DFT results

Task: estimate the GGA-PBE result for the point defect Si_B in boron nitride in #216 (sublattice concentration 1/27) (remark: doubtful).
Answer: total spin magnetic moment of the cell 0.332 μ_B and highest spin magnetic moment among all atomic sites 0.010 μ_B

Task: estimate the GGA-PBE result for AlAsGaSb in #160 (biaxially strained by +0.8% in the ordered crystal's own (0001) plane).
Answer: a 4.255 Å and unit cell dimension c 20.68 Å

Q: What does r²SCAN give for a neutral Ca vacancy in CaCuP in P63/mmc (24-atom cell, from the pure elements)?
A: The defect formation enthalpy ΔHf is 3.66 eV.

Task: estimate the LAK result for Cr2Te3 in R-3 (remark: doubtful: it includes the strain energy of another functional's geometry).
Answer: formation enthalpy -0.34 eV/atom

Q: What does r2SCAN+rVV10 give for the point defect B_Ge in chalcopyrite cadmium germanium diarsenide in #122 (sublattice concentration 1/8) (remark: doubtful: it includes the strain energy of another functional's geometry)?
A: The substitutional energy is 1.20 eV.

Task: estimate the GGA-PBE result for cubic tantalum(IV) carbide.
Answer: atomic volume 11.2 Å³ per atom
Experimentally, TaC (Fm-3m) has a volume of 11.04 Å³/atom (diffraction).

Task: estimate the PET-OMat-S (machine-learned potential) result for the neutral point defect V_Al (site 1 of 3) in Al3As4In2Sb in #1 (30-atom supercell, referenced to the pure elements).
Answer: defect formation enthalpy ΔHf 1.84 eV

Task: estimate the GGA-PBEsol result for the point defect La_Hf in a sheet of HfSe4Ti (sublattice concentration 1/6) (remark: doubtful).
Answer: work function φ 5.62 eV

Q: What does MS2 give for the (0001) surface of alpha-quartz SiO2 in P3221 (11.0 Å film) (remark: doubtful: it includes the strain energy of another functional's geometry)?
A: The surface energy σ is 2.46 J m⁻².
Experiment gives SiO2 (quartz, P3121) a mean surface energy of 0.78 J/m² (powder).

Task: estimate the rev-vdW-DF2 result for the neutral point defect Sb_Te (site 4 of 7) in BiGeSb3Te7 in #156 (36-atom supercell, referenced to the pure elements).
Answer: defect formation enthalpy ΔHf 0.83 eV

Q: What does revPBE give for InO3Ti in #161 (remark: doubtful: it includes the strain energy of another functional's geometry)?
A: The alloy formation enthalpy from the R-3c parent compounds In2O3 and Ti2O3 is 53.25 meV per atom.

Q: What does GGA-PBEsol give for the (0 1 0) surface plane of MgSeTe2Zn2 in #44 (film thickness 4.3 Å)?
A: The nearest-neighbor distance averaged over all atoms is 2.510 Å, the slab thickness between the outermost nuclei is 3.632 Å and the shortest interatomic distance is 2.444 Å.

Task: estimate the WC result for the (10-10) surface of MnBi in P63/mmc (11.2 Å film).
Answer: work function φ 4.28 eV

Q: What does r²SCAN give for Os2Sc in #194?
A: The a is 5.173 Å and the unit cell dimension c is 8.570 Å.
As measured, it has a = 5.188, c = 8.505 Å (MgZn2 type (C14)).

Task: estimate the r2SCAN+rVV10 result for Sn substituting for Al in GaAlB4N6 in Cm (1 in 6).
Answer: total spin magnetic moment of the cell 1 μ_B and highest spin magnetic moment among all atomic sites 0.194 μ_B

Task: estimate the DFT-LDA result for Hf3Co2Si3 in Cmcm (remark: doubtful: it includes the strain energy of another functional's geometry).
Answer: formation enthalpy -0.93 eV/atom

Q: What does HSE give for the neutral point defect V_Si (site 2 of 2) in GeN8Si5 in #82 (28-atom simulation cell)?
A: The calculated maximum gap around the Fermi energy is 2.604 eV, the calculated energy gap between occupied and unoccupied states is 1.350 eV, the total spin magnetic moment of the cell is 4 μ_B and the highest spin magnetic moment among all atomic sites is 0.512 μ_B.

Task: estimate the GGA-PBEsol result for C2NbTa in #187.
Answer: incompressibility 299 GPa

Task: estimate the GGA-PBE result for a film with its surfaces parallel to the (001) planes of cobalt metal (ca. 14 Å thick).
Answer: N(E) within ~0.2 eV of EF 1.133 states/eV per atom, spin polarization around the Fermi energy -74.65 % and highest spin magnetic moment among all atomic sites 1.808 μ_B

Q: What does optB88-vdW give for the point defect As_Se (site 1 of 3) in MoNbSSe3 in #156 (sublattice concentration 1/12) (remark: doubtful)?
A: The N(E) within ~0.4 eV of EF is 0.568 states/eV per atom.

Task: estimate the r²SCAN result for the (110) surface of TiNbGe4 in F222 (4.3 Å film).
Answer: N(E) within ~0.2 eV of EF 0.369 states/eV per atom

Q: What does EAM (force field) give for the (1 0 1) surface plane of PtW in #123 (film thickness 11.4 Å)?
A: The surface energy σ is 2.04 J m⁻².

Task: estimate the GGA-PBEsol result for the (1 1 0) surface plane of L10 CoPt (film thickness 5.6 Å).
Answer: magnetic moment 1.19 μ_B/atom

Task: estimate the PET-OMat-S (machine-learned potential) result for Ag2LiZn in #123.
Answer: alloy formation enthalpy from the Pm-3m parent compounds AgZn and AgLi -49.01 meV per atom